Ru5Co3Al8 (#47) was studied in DFT-r2SCAN, where its theoretical VBM–CBM gap equals 0.00 eV.

BaMg2P2 (#164) (-1.2% (10-10) biaxial strain) was studied in SCAN, where its theoretical Eg^dir equals 2.055 eV.

Within MACE-MPA-0 (machine-learned potential), TiMo3Co8 (#115) is found to have a min. optical phonon freq. at Γ (imag. as negative) of 24.10 cm-1.

Within PBE+D3(BJ), Mg2ZnCl6 (C2/m) (+2% biaxial strain in the (100) plane) is found to have a longest center-to-vertex distance in the Mg coordination polyhedron of 2.516 Å and an out-of-plane strain normal to (100) of -1.091 %.

Within DFT-PBEsol, In2B3N5 (#5) is found to have a ρ of 5.936 g/cm³, an average nearest-neighbor distance ⟨dNN⟩ of 1.614 Å, a cell length a of 8.140 Å, a unit-cell parameter b of 4.815 Å, a c-axis length of 5.712 Å and a cell angle beta (conventional cell) of 123.9 °.

Experiment gives Nb3B4 (Immm) a = 3.137, b = 3.305, c = 14.82 Å (diffraction, on the paper's own axes). Experiment gives unstrained Nb3B4 (D7b, orthorhombic, Immm) a density of 7.333 g/cm³ (calculated from the unit cell). Nb3B4 (#71) (-3% (001) biaxial strain) was studied in DFT-PBE, where its cell length a equals 3.054 Å, its unit-cell parameter b equals 3.208 Å, its c-axis length equals 14.38 Å, its ρ equals 7.588 g/cm³, its average nearest-neighbor distance ⟨dNN⟩ equals 2.042 Å and its d_min(Nb–first shell) equals 2.349 Å.

Within DFT-PBEsol, BaSnZr2O6 (#123) is found to have a ρ of 6.183 g/cm³, an average nearest-neighbor distance ⟨dNN⟩ of 2.244 Å, a cell length a of 4.157 Å, a c-axis length of 8.308 Å and a mean bond length between the Ba site and its 12 nearest neighbours of 2.945 Å.

Within DFT-PBE, Zn2Ni3O5 (#166) (↑↓↑↓ spin stacking of (11-20) planes) is found to have a net spin moment of 0.03 μB/atom.

Within DFT-PBE, CdZnO2 (P3m1) (+3% biaxial strain in the (0001) plane) is found to have a mean atomic volume of 14.9 Å^3/atom.

Ge5Si7 (P3m1) was studied in SCAN (remark: doubtful: it includes the strain energy of another functional's geometry), where its formation energy per atom equals 0.04 eV per atom.

Within DFT-r2SCAN, PdNi (#59) (↑↓↑↓ spin stacking of (010) planes) (remark: doubtful) is found to have a density of states within about 0.4 eV of the Fermi energy of 1.138 states/eV per atom.

tin carbide (#186) was studied in PET-OMat-S (machine-learned potential) (remark: without LO-TO splitting), where its highest optical phonon frequency at Γ equals 639 cm-1.

Hf2ZrC3 (I4/mmm) was studied in DFT-r2SCAN, where its ρ equals 10.56 g/cm³, its average nearest-neighbor distance ⟨dNN⟩ equals 2.318 Å, its cell length a equals 3.298 Å, its c-axis length equals 13.99 Å and its mean bond length between the Zr site and its 6 nearest neighbours equals 2.337 Å.

Within DFT-PBE, Zr10Al3P3 (#189) is found to have a density of states within about 0.4 eV of the Fermi energy of 0.599 states/eV per atom.

Within RPBE, Na2GaAlO4 (#12) is found to have a mean atomic volume of 10.6 Å^3/atom.

In the lab, SiO2 (phase not stated) shows a band gap of 9.0 eV (300 K). Within PBE0@PBE, silica (#180) is found to have a theoretical VBM–CBM gap of 8.21 eV.